{"formula": "PdNi3Si4", "sg": "Amm2", "xc": "PBEsol", "theoretical band gap [eV]": 0.0}
{"formula": "NbSi2C3", "sg": "Imm2", "xc": "r2SCAN", "V/N [Å³ per atom]": 12}
{"formula": "half-Heusler TiIrSb", "sg": "F-43m", "xc": "LDA", "theoretical minimum direct energy gap [eV]": 1.697, "experimental value": "smallest direct gap = 2.4 eV (powder, diffuse reflectance)"}
{"formula": "Nb3Ru", "sg": "Fm-3m", "case": "at 10 GPa", "xc": "SCAN", "theoretical band gap [eV]": 0.0}
{"formula": "Mn2FeIn", "sg": "F-43m", "xc": "r2SCAN", "remark": "not the ground state", "near-Fermi-level density of states (DOS, window half-width ≈ 0.2 eV) [states/eV per atom]": 0.978, "⟨v_F⟩ [10⁵ m/s]": 3.085, "spin polarization around the Fermi energy [%]": -67.03, "highest spin magnetic moment among all atomic sites [Bohr magnetons]": 3.906}
{"formula": "VZrCN", "sg": "I41md", "xc": "SevenNet-l3i5 (machine-learned potential)", "wavenumber of the lowest-lying optical phonon at the Brillouin zone centre (negative if imaginary) [1/cm]": -151.2}
{"formula": "Pb3CdSTe3", "sg": "R3m", "xc": "PBEsol", "bulk modulus K [GPa]": 51}
{"formula": "Rb2PdO2", "sg": "Immm", "xc": "LDA", "remark": "doubtful: it includes the strain energy of another functional's geometry", "formation energy [eV/atom]": -1.2}
{"formula": "Ge3Si", "sg": "Pmma", "xc": "SOGGA11", "formation energy [eV/atom]": 0.0}
{"formula": "CoCuAl2", "sg": "Pmc21", "xc": "r2SCAN", "a-axis lattice constant [Å]": 4.027, "b [Å]": 5.028, "c lattice constant [Å]": 4.869, "density ρ [g/cm³]": 5.944, "average nearest-neighbour interatomic distance [Å]": 2.446}
{"formula": "Co2SbAsSe2", "sg": "P21", "case": "on the lattice of Co2SbAsS2", "xc": "r2SCAN+rVV10", "theoretical band gap [eV]": 0.6}
{"formula": "ordered Cd0.5Zn0.5S0.5Se0.5", "sg": "Pmm2", "case": "+2.4% biaxial strain in the (001) plane, other dimensions held", "xc": "HSE06", "theoretical band gap [eV]": 1.9, "experimental value": "Cd0.5Zn0.5S0.5Se0.5 (wurtzite, P63mc): band gap = 2.43 eV (film, 300 K, optical transmission)"}
{"formula": "TaTi2Fe3Co3Si3", "sg": "Imm2", "xc": "TM", "magnetization M [μB/atom]": 0.3}
{"formula": "Pb2Fe2OS2F2", "sg": "I4/mmm", "xc": "r2SCAN", "wavenumber of the lowest-lying optical phonon at the Brillouin zone centre (negative if imaginary) [1/cm]": 40.89}
{"formula": "BaCu", "sg": "P63/mmc", "xc": "vdW-DF3-opt2", "formation energy [eV/atom]": -0.1}
{"formula": "MnCo2Pb", "sg": "Fm-3m", "xc": "PBEsol", "Debye temperature (elastic) [K]": 337.6}